Computed values

Formula & Space group & System & Theory & Result & experimental value \\
\hline
MoTiHfC$_3$ & #166 & - & GGA-PBEsol & net magnetic moment μ 0.00 μB per atom & - \\
CoAlB$_2$O$_6$ & #148 & temperature: 300 & Boltzmann equation in r²SCAN+U & isotropically averaged lattice contribution to the thermal conductivity at 300 K (DFT+U, r2SCAN functional) 47.4 W/(m K); lowest directional κ$_L$ at 300 K (r2SCAN+U, phonon BTE) 40.85 W/(m K); ratio of κ$_{ph}$ along the most conductive direction to that along the least conductive (300 K, Boltzmann equation, r²SCAN+U) 1.24; average frequency-normalised phonon broadening at 300 K from r2SCAN+U Boltzmann transport calculations 0.48 %; off-diagonal share of the phonon thermal conductivity at 300 K in an r2SCAN+U BTE calculation 0.60 % & - \\
SnV6O8F6 & C2/m & - & r²SCAN & calculated min. direct gap 0.33 eV & - \\
Sb2S3 & R-3m & - & r²SCAN+D4 & calculated bandgap 0.61 eV & Sb2S3 (orthorhombic): band gap = 1.7 eV (0 K, approximate) \\
GeMo4Se8 & F-43m & - & r²SCAN+rVV10 & V/N 20.4 Å^3/atom & - \\
rucklidgeite (PbBi2Te4) & R-3m & - & r²SCAN+rVV10 & V/N 34.6 Å^3/atom & - \\
diyttrium carbide electride (0001) & - & - & r²SCAN+D4 & WF 3.55 eV & Y2C (R-3m): work function = 2.9 eV (polycrystal, photoelectron spectroscopy) \\
CaB$_2$C$_{16}$ & #65 & - & r²SCAN & volumetric mass density 1.91 g/cm³; signed distance to the hull of all other phases (positive above) 31 meV per atom; energy of cohesion 7.26 eV/atom; D(E$_F$) 0.00 per eV per atom & - \\
CdSc$_2$C & #129 & - & GGA-PBEsol & ΔH$_f$ -0.40 eV/atom & - \\
Ga$_4$Si$_3$P$_3$N$_{13}$ & #218 & - & first-order quasi-harmonic phonons in HSE06 (with r²SCAN's k-mesh correction) & HSE06 equilibrium volume at 300 K with phonon contributions 11.29 Å^3/atom; fraction of the positive contribution to thermal expansion canceled by modes with negative Grüneisen parameters at 300 K (HSE06) 7 %; HSE06 axial thermal expansivity along a at T = 300 K 2.5 ppm/K; HSE06 linear thermal expansivity parallel to b at T = 300 K 2.5 ppm/K; thermal expansion coefficient along the c axis at 300 K (HSE06) 2.5 ppm/K; lowest principal CTE at 300 K (HSE06) 2.5 ppm/K & - \\
TaTiO$_4$ & #35 & - & r²SCAN & ΔH$_f$ -3.13 eV/atom & - \\
Au$_3$PdH & #156 & - & G0W0@r²SCAN & excited-electron lifetime at 2 eV from one-shot GW 13.5 fs; electron IMFP at 2 eV (G0W0) 16.1 nm; electron IMFP at 5 eV (G0W0) 3.2 nm; τ$_h$ at 2 eV (G₀W₀) 12.6 fs; inelastic mean free path (IMFP) of 2 eV holes from G₀W₀ 3.3 nm & - \\